Simulation summary

formula & symmetry & system & functional & remark & result & lab value \\
\hline
MnNi & P4/mmm, No. 123 & lattice fixed to that of MnCu & r2SCAN+rVV10 & - & DOS within ~0.4 eV of E_F 0.764 states/eV per atom; highest spin magnetic moment among all atomic sites 3.833 μB & - \\
LiSbSe2 & R-3m, No. 166 & - & PBEsol & - & a-axis length 4.005 Å; cell length c 19.31 Å; ρ 5.323 g/cm³; average nearest-neighbor distance ⟨d_NN⟩ 2.795 Å & - \\
Ag2AlGaO4 & P-3m1, No. 164 & 1/1 SL & PET-OMAD-S+D3(BJ) (machine-learned potential) & - & mean atomic volume 11 Å³/atom & - \\
Mg2RuZn & Imm2 & - & HSE06 & - & calculated band gap 0.0 eV & - \\
Mg2ZrS3O & Cm, No. 8 & - & MACE-MPA-0 (machine-learned potential) & doubtful: the cell and its end members may not have kept one structure & E_mix (ref. Mg2ZrO4 and Mg2ZrS4, both C2/m) 81.70 meV atom⁻¹ & - \\
rocksalt AgCl & - & -0.8% axial strain in the [111] direction & r2SCAN & without LO-TO splitting & ω_max(Γ) 117 cm-1 & unstrained AgCl (Fm-3m): highest zone-centre phonon 119 cm⁻¹ (25 K, far-infrared reflection) \\
ordered Sn0.75Ge0.25O2 & P-4m2, No. 115 & biaxially strained by -2% in the (110) plane & G0W0+BSE & - & RI at 589 nm (incl. excitons) 1.944 & - \\
Sc3NiAl5 & P-62m, No. 189 & - & HSE06 & - & frequency of the lowest Γ-point optical mode (negative values denote imaginary frequencies) 156.2 cm-1 & - \\
Y2SnMoO8 & I-4, No. 82 & - & mBJ & - & calculated band gap 3.3 eV & - \\
Ti3Ta3C4Si2 & P3m1, No. 156 & - & PBEsol & - & mean atomic volume 12 Å³/atom & - \\
Hg4MgSe4Te & Imm2, No. 44 & - & PBEsol & - & frequency of the lowest Γ-point optical mode (negative values denote imaginary frequencies) 17.40 cm-1 & - \\
VW2C2N & Amm2, No. 38 & - & PBEsol & without LO-TO splitting & ω_max(Γ) 693 cm-1 & - \\
NbV2Al3 & C2/m, No. 12 & - & HSE06 & - & bulk modulus B 155 GPa & - \\
Pb2FeNbO6 & P4/mmm & - & r2SCAN & - & ΔE_f -1.9 eV/atom & - \\
Cs2SrOsO6 & Fm-3m, No. 225 & - & r2SCAN & - & a-axis length 8.771 Å; ρ 6.297 g/cm³; average nearest-neighbor distance ⟨d_NN⟩ 2.176 Å & - \\
TiRuIrPt & Pmmm, No. 47 & - & MACE-MPA-0 (machine-learned potential) & - & mean atomic volume 15 Å³/atom & - \\
Zn5Ag & P4/mmm, No. 123 & lattice fixed to that of Au5Ag & r2SCAN & - & average nearest-neighbor distance ⟨d_NN⟩ 2.873 Å; avg. NN distance at the Zn site (12 neighbors) 2.903 Å & - \\
CsLiSnBr4Cl2 & C2, No. 5 & - & r2SCAN+D3(BJ) & - & ΔE_f -1.5 eV/atom & - \\
1T-HfS2 & P-3m1, No. 164 & at 2 GPa & r2SCAN+D3(BJ) & - & frequency of the lowest Γ-point optical mode (negative values denote imaginary frequencies) 166.4 cm-1; lattice thermal conductivity at room temperature, averaged over x, y and z 15.75 W/(m·K); κ_L (⊥ c, 300 K) 20.87 W/(m·K); lattice thermal conductivity parallel to c (300 K) 5.519 W/(m·K); orientation-averaged phonon thermal conductivity at room temperature for isotopically pure material 15.91 W/(m·K) & - \\
TiCo3B & Pm-3m, No. 221 & lattice fixed to that of ZrCo3B & BEEF-vdW & without LO-TO splitting & ω_max(Γ) 651 cm-1 & - \\
Nb2CrMo3 & R-3m, No. 166 & - & SevenNet-0 (machine-learned potential) & - & bulk modulus B 174 GPa & - \\
YSc2InN4 & Pmmm, No. 47 & biaxially strained by +1.5% in the (010) plane & r2SCAN & - & a-axis length 3.345 Å; lattice parameter b 4.652 Å; cell length c 6.616 Å; ρ 5.638 g/cm³; average nearest-neighbor distance ⟨d_NN⟩ 2.326 Å; d_min(Y–first shell) 2.326 Å & - \\
HfSnGe2O8 & Imm2 & - & PBEsol & - & ΔE_f -2.1 eV/atom & - \\
Ta2Pd & I4/mcm, No. 140 & - & r2SCAN & - & mean atomic volume 17 Å³/atom & - \\